Simulation summary

Compound & Symmetry & Case & expt. & Functional & Remark & Result \\
\hline
AgHg2TlS4 & I-42m & Pb substituting for Ag, 1 in 4 & - & HSE & - & computed widest gap near the Fermi level 0.466 eV; computed gap between filled and empty levels 0.000 eV \\
CaBi2O6 & P-31m & neutral Bi vacancy, 27-atom cell & - & HSE & doubtful & computed widest gap near the Fermi level 1.104 eV \\
Cu2ZnSiSe4 & Pmn21 & Ca substituting for Cu, 1 in 8 & undoped Cu2ZnSiSe4 (wurtz-stannite, Pmn21): band gap = 2.15 eV (indirect, E perpendicular to c, extrapolated to 0 K) & HSE & - & computed widest gap near the Fermi level 1.427 eV; computed gap between filled and empty levels 0.000 eV \\
strontium hafnium oxide (SrHfO$_{3}$) & R-3 & neutral Sr vacancy (VSr), 30-atom supercell & undoped SrHfO3 (cubic perovskite, Pm-3m): band gap = 6.1 eV & PBE0 & - & computed widest gap near the Fermi level 5.075 eV; computed gap between filled and empty levels 0.000 eV; net spin moment of the cell 2 μB; largest spin moment on one atom 0.329 μB \\
Mg2ScNbO6 & R3 & Cl substituting for O (site 1 of 2), 1 in 24 & - & AM05 & - & computed widest gap near the Fermi level 3.444 eV; computed gap between filled and empty levels 0.134 eV \\
ZrBi$_{2}$SrO$_{6}$ & R3 & Sb substituting for Bi (SbBi) (site 2 of 2), 1 out of 8 & - & r2SCAN+D3(BJ)-ATM & - & computed widest gap near the Fermi level 3.410 eV; computed gap between filled and empty levels 3.410 eV \\
MnYGeO$_{5}$ & P-1 & - & - & mBEEF & - & computed widest gap near the Fermi level 1.348 eV; computed gap between filled and empty levels 1.348 eV \\
AlGa$_{6}$As$_{5}$Sb$_{2}$ & R3m & - & - & HSE & - & computed widest gap near the Fermi level 0.382 eV; computed gap between filled and empty levels 0.382 eV \\
GeSe2 & I-42d & Cu substituting for Ge, 1 in 10 & undoped GeSe2 (amorphous): optical gap = 2.24 eV (298 K, approximate) & HSE & - & computed widest gap near the Fermi level 1.677 eV; computed gap between filled and empty levels 0.000 eV \\
AuBa$_{2}$O$_{2}$I & R-3m & neutral I-on-Au antisite (IAu), 24-atom supercell & - & HSE & - & computed widest gap near the Fermi level 3.417 eV; computed gap between filled and empty levels 3.417 eV \\
InSbSSe$_{2}$ & - & neutral Se vacancy (VSe) (next to 3 Sb) in a sheet, 35-atom supercell & - & HSE12 & - & computed widest gap near the Fermi level 1.440 eV; computed gap between filled and empty levels 1.440 eV \\
CsCaMnCl6 & C2 & - & - & PBE0-1/3 & doubtful & computed widest gap near the Fermi level 3.508 eV \\
K2NaRhH6 & P-3m1 & Ba substituting for K, 1 in 12 & - & HSE & - & computed widest gap near the Fermi level 4.040 eV; computed gap between filled and empty levels 0.000 eV \\
PtFeTi$_{2}$Sb$_{2}$ & Fdd2 & Si substituting for Sb (SiSb), 1 out of 8 & - & r²SCAN & - & computed widest gap near the Fermi level 0.406 eV; computed gap between filled and empty levels 0.000 eV \\
CuN$_{3}$C$_{3}$H$_{4}$Cl & P-1 & neutral Cu interstitial ($\mathrm{Cu_{i}}$), 24-atom supercell & - & r2SCAN0 & doubtful & computed widest gap near the Fermi level 2.296 eV \\
Sn$_{3}$ZrSe$_{8}$ & P-1 & - & - & HSE & - & computed widest gap near the Fermi level 0.344 eV; computed gap between filled and empty levels 0.344 eV \\
AlIn$_{7}$Sb$_{8}$ & Amm2 & neutral Al-on-In antisite (AlIn) (site 2 of 4), 32-atom supercell & - & B3LYP & - & computed widest gap near the Fermi level 0.666 eV; computed gap between filled and empty levels 0.666 eV \\
Ge5Si & P21 & Al substituting for Ge (site 2 of 5), 1 in 20 & - & HSE & - & computed widest gap near the Fermi level 0.392 eV; computed gap between filled and empty levels 0.000 eV \\
ferroelectric lithium metaniobate & R3c & Ag substituting for Li (AgLi), 1 out of 8 & undoped LiNbO3 (R3c): band gap = 4.0 eV (approximate) & PBEsol0 & - & computed widest gap near the Fermi level 4.609 eV; computed gap between filled and empty levels 4.609 eV \\
fergusonite yttrium orthoniobate & C2/c & Zn substituting for Nb (ZnNb), 1 out of 4 & undoped YNbO4 (monoclinic fergusonite, C2/c): band gap = 4.55 eV (powder, UV-vis diffuse reflectance) & HSE & - & computed widest gap near the Fermi level 2.678 eV; computed gap between filled and empty levels 0.612 eV; net spin moment of the cell 3 μB; largest spin moment on one atom 0.846 μB \\
ZnGdCsTe$_{3}$ & Cmcm & - & band gap = 2.12 eV (orthorhombic, approximate) & HSE & - & computed widest gap near the Fermi level 1.884 eV; computed gap between filled and empty levels 1.884 eV; largest spin moment on one atom 7.051 μB \\
Al$_{3}$Ga$_{2}$P$_{3}$Sb$_{2}$ & Cm & - & - & revM06 & - & computed widest gap near the Fermi level 2.528 eV; computed gap between filled and empty levels 2.528 eV \\
Al$_{3}$Ga$_{2}$InP$_{6}$ & P1 & B substituting for Ga (BGa), 1 out of 6 & - & HSE & - & computed widest gap near the Fermi level 2.214 eV; computed gap between filled and empty levels 2.214 eV \\
Al$_{3}$Ga$_{2}$In$_{3}$P$_{8}$ & Pm & - & - & DFT-LDA & - & computed widest gap near the Fermi level 1.120 eV; computed gap between filled and empty levels 1.120 eV \\